At the DD-r2SCANH level, Cs2PbSSe3Zn2 (Cm, no. 8) shows a calculated Eg^dir of 2.854 eV.
At the DFT-PBEsol level, Zn3MoO6 (R3) shows a calculated Eg^dir of 1.806 eV.
At the GW (G0W0@PBE) level, CsHO (Cmc2_1, no. 36) (under biaxial strain of -3% in the (001) plane) shows a calculated Eg^dir of 6.093 eV.
At the DFT-HSE06 level, AuBiO6Sr2 (C2/m, no. 12) shows a calculated Eg^dir of 3.086 eV.
According to HSE12s, AsB3N2 (I-4m2, no. 119) (under 7.5 GPa) has a calculated Eg^dir of 1.904 eV.
According to r2SCAN0, AuCl2HK4 (P2/m, no. 10) has a calculated Eg^dir of 4.447 eV.
According to HISS, Cs4Au4Se2TeS (Imm2) (on the lattice of Rb4Au4Se2TeS) has a calculated Eg^dir of 2.744 eV.
At the HSE06+D3(BJ) level, PSYZn (R-3m, no. 166) shows a calculated Eg^dir of 1.884 eV, a direction-averaged hole mass mh (harmonic mean) of 0.524 m_e, a G_VRH of 29.80 GPa, an E_Hill of 75.48 GPa, a single-crystal elastic constant C11 of 137.4 GPa and a single-crystal elastic constant C12 of 47.09 GPa.
According to DFT-HSE06, cadmium gallium oxide (CdGa2O4) (P-42m, no. 111) (under biaxial strain of +1.2% in the (001) plane) has a calculated Eg^dir of 3.114 eV. In experiments on unstrained CdGa2O4 (Fd-3m), the band gap is 3.5 eV (powder, diffuse reflectance).
At the HSEsol level, BaCuSbSe3 (P21/m) shows a calculated Eg^dir of 1.364 eV.
At the DFT-HSE06 level, HfSe10Ti4 (P-3m1, no. 164) (constrained to the HfZr4Se10 lattice) shows a calculated Eg^dir of 0.786 eV.
According to r2SCAN+rVV10+SOC, S2Se4Sn2Zr (C2/m, no. 12) has a calculated Eg^dir of 0.811 eV.
At the DFT-HSE06 level, Cd2MgO4Zn (R3m, no. 160) (shear strain of +5.4% between the [0001] and [11-20] directions) shows a calculated Eg^dir of 1.526 eV, an E_strain of 2.599 meV per atom and a shear stress component of 1.103 GPa.
At the r2SCAN+D3(BJ) level, alpha-Bi2O5Se (Aem2, no. 39) ((100) in-plane biaxial strain of +1.6%, no out-of-plane cell relaxation) shows a calculated Eg^dir of 3.509 eV.
At the GW (G0W0@r2SCAN) level, Cl2F4Rb2S (I4/mmm, no. 139) (constrained to the Cs2SF4Cl2 lattice) shows a calculated Eg^dir of 4.902 eV.
According to DFT (LDA), STe3Zn4 (Pmm2, no. 25) has a calculated Eg^dir of 0.749 eV.
At the DFT-HSE06 level, Bi4Mg5Sr (P-3m1, no. 164) shows a calculated Eg^dir of 0.623 eV.
According to AM05, KO2Sb (C2/c, no. 15) has a calculated Eg^dir of 1.961 eV.
According to DFT-r2SCAN, CdHg2S6Zn3 (P3m1, no. 156) has a calculated Eg^dir of 0.705 eV.
According to GW (G0W0@PBEsol), AlGa2InP4 (I-4, no. 82) has a calculated Eg^dir of 2.270 eV.
According to DFT-r2SCAN, MgCdO2 (R-3m) (+0.8% biaxial strain in the (0001) plane) has a calculated Eg^dir of 2.437 eV.
At the r2SCAN0 level, Na2S4SnZr (P2/m, no. 10) (constrained to the Na2SnZrSe4 lattice) shows a calculated Eg^dir of 1.801 eV.
According to LDA+SOC, InBN2 (P-4m2) (+3% uniaxial strain along [001]) has a calculated Eg^dir of 0.583 eV.
At the GW (G0W0@PBE) level, PS3Sn (R-3, no. 148) shows a calculated Eg^dir of 2.513 eV.
According to rVV10, Pb4Se4SnTe (R3m, no. 160) has a calculated Eg^dir of 0.298 eV. Experiment gives Pb4Se4SnTe (alloy, Fm-3m) a band gap of 0.14 eV (300 K, handbook value).
According to DFT-HSE06, LaO6Ra2Sb (R-3, no. 148) (constrained to the Ra2LaBiO6 lattice) has a calculated Eg^dir of 5.058 eV.
According to GW (G0W0@r2SCAN), CdTe4Zn3 (R3m, no. 160) has a calculated Eg^dir of 2.154 eV.
According to DFT-r2SCAN, CsF6RbTe (P3, no. 143) has a calculated Eg^dir of 5.268 eV.
According to HSE06+D3(BJ), GaI2InSe2 (Cm, no. 8) has a calculated Eg^dir of 1.998 eV, a direction-averaged hole mass mh (harmonic mean) of 0.490 m_e, a G_VRH of 9.68 GPa, an E_Hill of 24.81 GPa and a polycrystalline Poisson's ratio ν (Hill average) of 0.281.
According to DFT-PBEsol, BrCl2K (P6_3/mmc, no. 194) (constrained to the RbBrCl2 lattice) has a calculated Eg^dir of 2.471 eV.
According to DFT-r2SCAN, Mg4O5Zn (R-3m, no. 166) (under 3 GPa) has a calculated Eg^dir of 4.354 eV.
According to DFT-HSE06, Br6CaIn2Pb (R3, no. 146) (-3% strain applied along the [0001] axis) has a calculated Eg^dir of 3.731 eV.